Calculated properties

Task: estimate the WC result for SnCuPdSb (P3m1, #156) (at the lattice parameters of PdAuSnSb).
Answer: average DOS within approximately ±0.2 eV of the Fermi level 0.418 states/eV per atom and Fermi velocity averaged over the Fermi surface 8.449 10⁵ m/s

Task: estimate the DFT (PBE) result for VTi<sub>2</sub>CN<sub>2</sub> (I4/mmm, #139).
Answer: average DOS within approximately ±0.2 eV of the Fermi level 0.421 states/eV per atom

Q: What does DFT (r2SCAN) give for rubidium (Rb) (Im-3m, #229) (pressure: 1.5 GPa)?
A: The average DOS within approximately ±0.2 eV of the Fermi level is 0.804 states/eV per atom, the Fermi velocity averaged over the Fermi surface is 7.526 10⁵ m/s, the direction-averaged Drude plasma frequency is 4.152 eV and the directionally averaged resistivity–mean free path product is 21.55 10⁻¹⁶ Ω m².
Measurements on Rb (Im-3m) at ambient pressure find a plasma energy of 3.65 eV (from optical plasma edge, core polarisation neglected).

Task: estimate the DFT (r2SCAN) result for B1 zirconium nitride (pressure: 8 GPa).
Answer: average DOS within approximately ±0.2 eV of the Fermi level 0.313 states/eV per atom, Fermi velocity averaged over the Fermi surface 10.74 10⁵ m/s, direction-averaged Drude plasma frequency 9.111 eV and directionally averaged resistivity–mean free path product 6.544 10⁻¹⁶ Ω m²
When ZrN (Fm-3m) is measured, the plasma energy is 8.07 eV (at room temperature, by spectroscopic ellipsometry, on an epitaxial film).

Q: What does revPBE give for Mo (Im-3m) (+2% uniaxial strain along [111])?
A: The average DOS within approximately ±0.2 eV of the Fermi level is 0.633 states/eV per atom, the Fermi velocity averaged over the Fermi surface is 7.774 10⁵ m/s, the direction-averaged Drude plasma frequency is 8.350 eV, the intraband plasma frequency ω<sub>p</sub> (E ∥ ab) is 8.334 eV, the Drude plasma energy ħω_p along the c axis is 8.382 eV and the directionally averaged resistivity–mean free path product is 6.239 10⁻¹⁶ Ω m².
Experimentally, Mo (Im-3m) has a product of resistivity and mean free path of 6.2 10⁻¹⁶ Ω m² (film, 295 K, by Fuchs' model, Fuchs-Sondheimer fit of resistivity against thickness). Experimentally, unstrained Mo (Im-3m) has a plasma energy of 7.2 eV (295 K, Drude fit) and a plasma energy of 7.5 eV.

Q: What does DFT (r2SCAN) give for Al<sub>3</sub>Ir (P6<sub>3</sub>/mmc, #194)?
A: The average DOS within approximately ±0.2 eV of the Fermi level is 0.204 states/eV per atom.

Q: What does DFT (LDA) give for hafnium disilicide (HfSi<sub>2</sub>) (Cmcm, #63) (at the lattice parameters of TiSi<sub>2</sub>)?
A: The average DOS within approximately ±0.2 eV of the Fermi level is 0.176 states/eV per atom.

Q: What does PW91 give for LaRuGa (P4/nmm)?
A: The average DOS within approximately ±0.2 eV of the Fermi level is 0.466 states/eV per atom.